Calculated properties

RuTa$_{4}$ (I4/m), (100) surface, slab thickness = 3.6 Å
functional: DFT (PBEsol)
work function: 4.1 eV

D022 Al$_{3}$Nb, Au$_{\mathrm{Nb}}$, 1/9 substitution
functional: r2SCAN meta-GGA
substitution energy: 2.5 eV

RuTaO$_{4}$ (I4$_{1}$md), (110) surface, slab thickness = 9.6 Å
functional: r²SCAN+rVV10
surface energy: 1.8 J/m2

Al$_{4}$AgCo$_{2}$ (R3m), (11$\bar{2}$0) surface, slab thickness = 5.6 Å
functional: WC
work function: 4.0 eV

Hf3Ti2Se10 (C2/m)
functional: r²SCAN+D3(BJ)
energy of formation: -1.4 eV/atom

Ti8In2N4SeS (Imm2)
functional: r2SCAN meta-GGA
computed band gap: 0.0 eV

tetradymite-type Sb$_{2}$SeTe$_{2}$, Bi$_{\mathrm{Sb}}$, 1/14 substitution
functional: B3PW91
computed widest gap near the Fermi level: 0.889 eV
computed gap between filled and empty levels: 0.889 eV
expt.: undoped Sb2SeTe2 (R-3m): band gap 0.34 eV (296 K, optical transmission)

In$_{5}$Y$_{4}$Ba (P4/mmm), (101) surface, slab thickness = 11.1 Å
functional: DFT (PBEsol)
work function: 3.3 eV

AlCoNb (Pnma)
functional: PET-OMat-S (machine-learned potential)
volume: 15 Å³/atom

Cu$_{3}$Au$_{2}$, film, in (001) orientation,, thickness: approx. 15 Å
functional: r2SCAN meta-GGA
density of states within about 0.2 eV of the Fermi level: 0.284 states/eV per atom

GaTi$_{3}$C (Cmmm), Ga$_{\mathrm{i}}^{0}$, 30-atom supercell, referenced to the pure elements
functional: r2SCAN meta-GGA
defect formation energy: 1.3 eV

FePdOTe (P4/nmm)
functional: DFT (PBEsol)
volume: 16 Å³/atom

ScHfZr6 (Amm2), neutral Sc interstitial, 32-atom cell
functional: DFT (PBEsol)
density of states within about 0.4 eV of the Fermi level: 1.075 states/eV per atom

NiAs-type MgTe
functional: HSE06 hybrid DFT
lattice constant a: 4.198 Å
lattice constant c: 6.838 Å
density: 4.835 g/cm³
mean distance to the nearest neighbour: 2.966 Å
shortest distance between two atoms: 2.966 Å
expt.: MgTe (phase not stated): density 3.86 g/cm³

ordered Hf$_{0.5}$Zr$_{1.5}$N (Cmmm), V$_{\mathrm{N}}^{0}$ (site 1 of 3), supercell of 24 atoms
functional: HSE06 hybrid DFT
density of states within about 0.4 eV of the Fermi level: 0.404 states/eV per atom

NiCoTiZrGe$_{2}$ (Pm)
functional: r²SCAN+rVV10
density of states within about 0.4 eV of the Fermi level: 0.664 states/eV per atom
energy of mixing from Zr2CoNiGe2 and Ti2CoNiGe2 in the Pmc21 structure: 16.73 meV/atom